Computed values

W2MoN3 (space group P3m1); PET-OMat-S (machine-learned potential); G_VRH: 73.48 GPa; aggregate Young's modulus Y (VRH): 203.0 GPa; C11: 357.0 GPa; C12: 225.4 GPa; C13: 202.2 GPa; C33: 660.1 GPa
Mg2SnSiN4 (space group I-4); PET-OMAD-S (machine-learned potential); G_VRH: 70.59 GPa; aggregate Young's modulus Y (VRH): 182.6 GPa; C11: 220.7 GPa; C12: 101.9 GPa; C13: 127.2 GPa; C33: 175.1 GPa
Zr4C3N (space group Pm-3m); MACE-MPA-0 (machine-learned potential); G_VRH: 189.8 GPa; aggregate Young's modulus Y (VRH): 461.0 GPa; mixing enthalpy with respect to Fm-3m ZrN and Fm-3m ZrC: -34.45 meV per atom; Voigt-Reuss-Hill Poisson ratio ν_VRH: 0.215; v_L (polycrystal): 8.837 km s⁻¹; isotropic aggregate V_S: 5.327 km s⁻¹
SiGe3 (space group P-4m2); DFT-PBE; G_VRH: 50.77 GPa; aggregate Young's modulus Y (VRH): 121.9 GPa; alloy formation energy referenced to the Fd-3m phases of silicon and germanium: 19.43 meV per atom; Voigt-Reuss-Hill Poisson ratio ν_VRH: 0.201; v_L (polycrystal): 5.523 km s⁻¹; isotropic aggregate V_S: 3.380 km s⁻¹
Fe2Co2Ni (space group Imm2); EAM (force field); G_VRH: 46.40 GPa; aggregate Young's modulus Y (VRH): 126.2 GPa; maximum phonon frequency at Γ (simulation cell): 288.4 cm-1; Voigt-Reuss-Hill Poisson ratio ν_VRH: 0.360; v_L (polycrystal): 4.996 km s⁻¹; isotropic aggregate V_S: 2.338 km s⁻¹
zinc-blende GaP; DFT-PBE; G_VRH: 49.13 GPa; aggregate Young's modulus Y (VRH): 122.1 GPa; C11: 125.3 GPa; C12: 55.90 GPa; C44: 62.02 GPa; Voigt-Reuss-Hill Poisson ratio ν_VRH: 0.242 [experiment: shear modulus = 55.3 GPa (isotropic average of measured elastic constants), Young's modulus = 140 GPa, C11 = 140.5 GPa (cubic), C12 = 62.03 GPa (zinc blende, 300 K), C44 = 70.47 GPa (zincblende, single crystal, 300 K, n-type, 1-8e16 cm-3), Poisson's ratio = 0.31 (single crystal)]
YSc4N5 (space group C2/m); MACE-MPA-0 (machine-learned potential); G_VRH: 148.1 GPa; aggregate Young's modulus Y (VRH): 348.4 GPa
MnFeCoNi (space group Pmm2); PET-OMat-S (machine-learned potential); G_VRH: 103.9 GPa; aggregate Young's modulus Y (VRH): 242.1 GPa; Voigt-Reuss-Hill Poisson ratio ν_VRH: 0.165; v_L (polycrystal): 5.410 km s⁻¹; isotropic aggregate V_S: 3.428 km s⁻¹; Debye temperature Θ_D from the average sound velocity: 509.1 K [experiment: MnFeCoNi (Fm-3m): shear modulus = 77 GPa (polycrystal), Poisson's ratio = 0.22 (polycrystal)]
FeCoPt2 (space group Cmmm); MACE-MPA-0 (machine-learned potential); G_VRH: 97.95 GPa; aggregate Young's modulus Y (VRH): 255.8 GPa; Voigt-Reuss-Hill Poisson ratio ν_VRH: 0.306
Bi3SbS6 (space group Cm); PET-OMAD-S+D3(BJ) (machine-learned potential); G_VRH: 22.17 GPa; aggregate Young's modulus Y (VRH): 56.97 GPa; maximum phonon frequency at Γ (simulation cell): 299.0 cm-1; Voigt-Reuss-Hill Poisson ratio ν_VRH: 0.285
InGaSe2 (space group Pm); PET-OMat-S+D3(BJ) (machine-learned potential); G_VRH: 16.75 GPa; aggregate Young's modulus Y (VRH): 41.97 GPa; maximum phonon frequency at Γ (simulation cell): 259.2 cm-1; mixing enthalpy with respect to R3m InSe and R3m GaSe: 10.51 meV per atom
CdHg3Te4 (space group P-43m); Stillinger-Weber (force field); G_VRH: 15.72 GPa; aggregate Young's modulus Y (VRH): 41.97 GPa; mixing enthalpy with respect to F-43m HgTe and F-43m CdTe: 0.015 meV per atom; Voigt-Reuss-Hill Poisson ratio ν_VRH: 0.335; v_L (polycrystal): 2.901 km s⁻¹; isotropic aggregate V_S: 1.445 km s⁻¹
YSc2N3 (space group I4/mmm); SevenNet-l3i5 (machine-learned potential); G_VRH: 122.3 GPa; aggregate Young's modulus Y (VRH): 296.7 GPa; C11: 337.2 GPa; C12: 84.25 GPa; C13: 94.12 GPa; C33: 333.0 GPa
In2Ga3AlAs3P3 (space group Cm); GFN1-xTB (tight binding); G_VRH: 29.65 GPa; aggregate Young's modulus Y (VRH): 77.30 GPa; maximum phonon frequency at Γ (simulation cell): 404.8 cm-1; Voigt-Reuss-Hill Poisson ratio ν_VRH: 0.303; estimated Vickers hardness (empirical correlation): 4.478 GPa; v_L (polycrystal): 4.775 km s⁻¹
AlIn3Ga4O12 (space group P-3m1); MACE-MPA-0 (machine-learned potential); G_VRH: 67.72 GPa; aggregate Young's modulus Y (VRH): 178.7 GPa; maximum phonon frequency at Γ (simulation cell): 630.1 cm-1; Voigt-Reuss-Hill Poisson ratio ν_VRH: 0.319; v_L (polycrystal): 6.479 km s⁻¹; isotropic aggregate V_S: 3.339 km s⁻¹
Mg4AsBr3Cl2 (space group P-62m); DFT-r2SCAN; G_VRH: 12.06 GPa; aggregate Young's modulus Y (VRH): 32.39 GPa; C11: 47.92 GPa; C12: 38.14 GPa; C13: 14.36 GPa; C33: 80.32 GPa
CaMg2WO6 (space group P2_1/c); MACE-MPA-0 (machine-learned potential); G_VRH: 65.30 GPa; aggregate Young's modulus Y (VRH): 165.7 GPa; maximum phonon frequency at Γ (simulation cell): 797.6 cm-1; mixing enthalpy with respect to P21/c Ca3WO6 and P21/c Mg3WO6: 41.24 meV per atom; Voigt-Reuss-Hill Poisson ratio ν_VRH: 0.269; v_L (polycrystal): 6.366 km s⁻¹
ScAlO3 (space group Cm); MACE-MPA-0 (machine-learned potential); G_VRH: 74.39 GPa; aggregate Young's modulus Y (VRH): 188.2 GPa; maximum phonon frequency at Γ (simulation cell): 769.1 cm-1; Voigt-Reuss-Hill Poisson ratio ν_VRH: 0.265; v_L (polycrystal): 7.953 km s⁻¹; isotropic aggregate V_S: 4.498 km s⁻¹ [experiment: ScAlO3 (Pnma): transverse speed of sound = 4.86 km/s (polycrystal, bulk density 4.15 g/cm3); ScAlO3 (perovskite, Pnma): shear modulus = 140 GPa (isotropic aggregate), longitudinal speed of sound = 10.08 km/s (isotropic aggregate)]
MgCdZn2O4 (space group Amm2); SevenNet-l3i5 (machine-learned potential); G_VRH: 27.46 GPa; aggregate Young's modulus Y (VRH): 75.66 GPa
Ga2AlP2As (space group P3m1); PET-OMat-S (machine-learned potential); G_VRH: 45.27 GPa; aggregate Young's modulus Y (VRH): 112.2 GPa; C11: 139.3 GPa; C12: 41.80 GPa; C13: 33.11 GPa; C33: 149.9 GPa
Sb4Se3Te3 (space group C2/m); PET-OMAD-S+D3(BJ) (machine-learned potential); G_VRH: 21.57 GPa; aggregate Young's modulus Y (VRH): 56.32 GPa; Voigt-Reuss-Hill Poisson ratio ν_VRH: 0.305; v_L (polycrystal): 3.377 km s⁻¹; isotropic aggregate V_S: 1.788 km s⁻¹; Debye temperature Θ_D from the average sound velocity: 197.8 K
CoPdNi (space group P-3m1); PET-OMat-S (machine-learned potential); G_VRH: 78.99 GPa; aggregate Young's modulus Y (VRH): 206.9 GPa; C11: 310.8 GPa; C12: 132.7 GPa; C13: 103.8 GPa; C33: 326.9 GPa
FeCo2Sn3 (space group Pmma); PET-OMat-S (machine-learned potential); G_VRH: 25.00 GPa; aggregate Young's modulus Y (VRH): 69.23 GPa
LiNbO3-type MgSiO3; MACE-MPA-0 (machine-learned potential); G_VRH: 133.8 GPa; aggregate Young's modulus Y (VRH): 332.7 GPa; C11: 447.0 GPa; C12: 151.6 GPa; C13: 99.78 GPa; C33: 367.6 GPa [experiment: MgSiO3 (perovskite (GdFeO3 type), Pnma): shear modulus = 184.2 GPa (Hill average); MgSiO3 (phase not stated): Young's modulus = 90 GPa (ceramic)]